Formula	Space group	expt.	Theory	ΔH_f [eV atom⁻¹]
CsPO3	Pbcm	CsPO3 (P21/c): formation enthalpy -1241 kJ/mol (298.15 K, National Bureau of Standards evaluation)	r2SCAN+rVV10	-2.47
RaMgCl4	#88	-	r2SCAN+rVV10	-2.56
Mn7O8	#225	-	r2SCAN+rVV10	-1.97
CaAgBi	#194	-	r2SCAN	-0.61